the study of doping limits (r2SCAN, against HSE06's band edges) run on CaSnO3 (R-3) finished: p-type doping limit above the valence-band top = 1.72 eV, n-type doping limit below the conduction-band bottom = 0.14 eV
a search for surface states (r2SCAN+rVV10) run on Ag2MgSnTe4 (I-42m), face: (1 0 2) finished: calculated part of the gap that surface states fill = 0.00 eV, calculated reach of filled surface states into the gap = 0.00 eV, calculated reach of empty surface states into the gap = 0.00 eV
r²SCAN run on CaV4O9 (P4/n) finished: formation energy = -2.8 eV per atom
r²SCAN run on Nd2Au5Zn5 (Pmmm), (013) face finished: surface energy = 1.1 J/m²
PBEsol run on Zr2Au3 (P4/nmm), (112) face finished: work function = 3.9 eV
r²SCAN run on CaNiGa4 (Cmcm) finished: mean energy of a set of vacancies = 0.90 eV
r2SCAN+rVV10 run on LiSn3Te4 (I4/mmm) finished: elongation of the equilibrium shape = 1.03, flatness of the equilibrium shape = 1, mean surface energy of the equilibrium shape = 0.33 J/m², formation energy of a 5 nm particle = -0.343 eV per atom, sphericity of the equilibrium shape = 0.89
r²SCAN run on NdMn2Si2 (I4/mmm) finished: volume = 18 Å³ per atom [observed: volume = 16.99 Å³/atom (diffraction)]
HSEsol run on In2V2O7 (Cm) finished: volume = 13 Å³ per atom
r²SCAN run on ordered BaW0.875Mo0.125N3 (P1), (-111) face finished: surface energy = 0.6 J/m²
r²SCAN run on LaCoAl4 (Pmma) finished: formation energy = -0.5 eV per atom
G0W0 from r2SCAN run on wurtzite-derived ZnSiN2 finished: calculated band gap by G0W0 = 5.23 eV
r²SCAN run on Sc5Rh2Al4 (Pbam) finished: density = 4.38 g/cm³, energy above competing phases = 31 meV/atom, cohesive energy = 4.85 eV/atom, states at Fermi level = 0.48 per eV per atom
HSE06 run on Ge5Te6 (R-3m) finished: net magnetic moment = 0.0 μB per atom
PBEsol run on Ti2CoNi (P4/mmm) finished: bulk modulus = 180 GPa
r2SCANh run on TiSn7O8(SO4)8 (P-1) finished: calculated band gap = 4.4 eV
PBEsol run on Sc2AsSe (P6_3/mmc), (10-10) face finished: surface energy = 0.9 J/m²
r2SCAN+rVV10 run on SrRhBi2 (Immm), (001) face finished: surface energy = 0.7 J/m²
HSE06 run on SrSc4Si5O17 (P2_1/m) finished: calculated least direct gap = 6.64 eV
r²SCAN run on MgP4 (P2_1/c), (100) face finished: ionization potential = 4.2 eV
HSE06 with spin-orbit coupling where it matters, at 300 K run on Mg2Ge3O8 (C2/m) finished: density-of-states mass of the electrons in HSE06 = 0.35 mₑ
r²SCAN run on Sr3(AsO4)2 (R-3m), neutral O vacancy finished: change of the net moment by a vacancy = 0.00 μB
r²SCAN run on Sc3ZrO (P4/mmm) finished: density = 4.26 g/cm³, energy above competing phases = 110 meV/atom, cohesive energy = 5.30 eV/atom, states at Fermi level = 1.02 per eV per atom
HSE06 run on AlTeI (Pnnm) finished: calculated band gap = 3.1 eV